Simulation summary

formula & symmetry & case & method & remark & result & experiment \\
\hline
CdZn3STe3 & Pmm2 & - & PET-MAD-S 1.6 (machine-learned potential) & without LO-TO splitting & highest-frequency Γ mode without LO–TO splitting 270 cm-1 & - \\
w-BN & P63mc & -0.8% biaxial strain in the (10-10) plane & GW (G0W0 from PBE) & - & theoretical smallest valence-to-conduction band gap at the same k-point 10.35 eV & BN (hexagonal (layered), P63/mmc): smallest direct gap 6.42 eV (film, 300 K, photocurrent excitation spectroscopy) \\
In3Ga3S2Se4 & - & sheet & HSE06@PBE & doubtful & ionization energy 6.50 eV & - \\
Pb2CGe & Pmn21, no. 31 & - & MACE-MPA-0 (machine-learned potential) & - & heat of formation 0.89 eV/atom & - \\
GaP & - & - & GW (G0W0 from PBE) & - & theoretical bandgap energy 2.09 eV & band gap 2.26 eV (zinc blende, indirect) \\
GeSb2Te4 & - & two-dimensional structure & LAK & - & electron affinity 4.16 eV & - \\
Cu2Ga2SSe3 & C2, no. 5 & - & PET-OMAD-S (machine-learned potential) & - & lowest q = 0 optical phonon frequency ν_opt (minus sign if imaginary) 60.20 cm-1 & - \\
InGa3Se3S & P3m1, no. 156 & (0001)-plane biaxial strain: -1% & optB88-vdW & - & theoretical smallest valence-to-conduction band gap at the same k-point 0.840 eV & - \\
ScYN2 & R-3m, no. 166 & - & r2SCAN & - & lowest q = 0 optical phonon frequency ν_opt (minus sign if imaginary) 121.6 cm-1 & - \\
GeSi2 & Imm2 & - & r2SCAN & - & mean atomic volume 20.9 Å³/atom & - \\
SnSi3Ge4 & P-43m & -2.25% biaxial strain in the (111) plane, other dimensions held & GFN1-xTB (tight binding) & - & energy difference ΔE with respect to the unstrained lattice 14.12 meV atom⁻¹; average in-plane stress (σxx + σyy)/2 (tensile > 0) -4.317 GPa & - \\
ZrCo6Ge6 & P6/mmm, no. 191 & - & PET-MAD-S 1.6 (machine-learned potential) & - & mean atomic volume 12.9 Å³/atom & volume 13.32 Å³/atom (diffraction) \\
antifluorite Li2S & - & - & GW (G0W0 from LDA) & - & theoretical smallest valence-to-conduction band gap at the same k-point 6.002 eV & - \\
MgZn3O4 & Cm & -1.2% biaxial strain in the (100) plane & rigid-ion Morse (force field) & - & energy difference ΔE with respect to the unstrained lattice 1.897 meV atom⁻¹; average in-plane stress (σxx + σyy)/2 (tensile > 0) -2.215 GPa & - \\
Li2GaAlGe2 & R3m, no. 160 & - & SevenNet-l3i5+D3(BJ) (machine-learned potential) & - & elastic stiffness c44 27.87 GPa; Poisson's ratio νH in the Hill approximation 0.309; polycrystalline longitudinal elastic wave velocity vl 5.247 km/s; polycrystalline transverse sound velocity 2.759 km/s; Debye characteristic temperature from elastic data 353.7 K & - \\
HfSe2 & - & sheet, +0.8% biaxial strain in its plane & SevenNet-0+D3(BJ) (machine-learned potential) & - & lowest q = 0 optical phonon frequency ν_opt (minus sign if imaginary) 101.0 cm-1 & - \\
Ga2TeSe & - & sheet & PBEsol & doubtful & ionization energy 5.11 eV & - \\
TaW & Cmme, no. 67 & - & EAM (force field) & - & lowest q = 0 optical phonon frequency ν_opt (minus sign if imaginary) 69.47 cm-1 & - \\
Ga3PAsSb & P3m1, no. 156 & - & r2SCAN & - & mean atomic volume 23.8 Å³/atom & - \\
LaYTe6 & Amm2 & - & r²SCAN+rVV10 & - & theoretical bandgap energy 0.00 eV & - \\
H2MnFeO4 & Pmc21, no. 26 & 4 GPa & r2SCAN & - & mean atomic volume 8.2 Å³/atom & - \\
SrHfO3 & Imma, no. 74 & (001)-plane biaxial strain: -3% & HSE06@PBE & - & theoretical smallest valence-to-conduction band gap at the same k-point 5.650 eV & SrHfO3 (Pnma): band gap 6.1 eV (film, spectroscopic ellipsometry) \\
smithsonite (ZnCO3) & - & +0.5% axial strain in the [1-100] direction & PBEsol & - & mean atomic volume 9.3 Å³/atom & unstrained ZnCO3 (R-3c): volume 9.39 Å³/atom (diffraction) \\
TiSe2O6 & P21/c, no. 14 & biaxially strained by +3% in the (100) plane, cell otherwise fixed & PBE & - & avg. NN distance rNN 1.753 Å; shortest bond length from Ti to its first coordination sphere 1.969 Å; longest Ti bond length in the first coordination shell 1.999 Å & - \\
VIr3 & I4/mmm, no. 139 & - & r2SCAN & - & mean density of states in a window of roughly ±0.2 eV centred on EF 0.680 states/eV per atom; average vF 4.316 10⁵ m/s & - \\
KLaRu2O6 & Amm2, no. 38 & - & r2SCAN & without LO-TO splitting & highest-frequency Γ mode without LO–TO splitting 830 cm-1 & - \\
CoSb2Se4 & - & two-dimensional structure & PBE & - & work function Φ 4.42 eV & - \\
Pt10Tl2AsP & Pmmm, no. 47 & -2.4% axial strain in the [100] direction & revPBE & - & mean density of states in a window of roughly ±0.4 eV centred on EF 0.247 states/eV per atom & - \\
SiGe3O8 & Immm & at 6 GPa & LDA & - & theoretical bandgap energy 2.30 eV & - \\
Au2Cu2InSn & I4mm, no. 107 & - & PBEsol & - & mean density of states in a window of roughly ±0.2 eV centred on EF 0.296 states/eV per atom & - \\
Na3As-type Rb3Sb & - & -4.5% axial strain in the [1-100] direction & revPBE+D3 & - & theoretical bandgap energy 0.21 eV & unstrained Rb3Sb (β, Fm-3m): band gap 1.0 eV \\
Nb3ReS4Se4 & P3m1 & at 4 GPa & PBE+D3(BJ) & - & mean density of states in a window of roughly ±0.4 eV centred on EF 0.679 states/eV per atom; spin polarisation near the Fermi level 3.42 %; largest single-site spin moment (m_max) 0.287 Bohr magnetons & - \\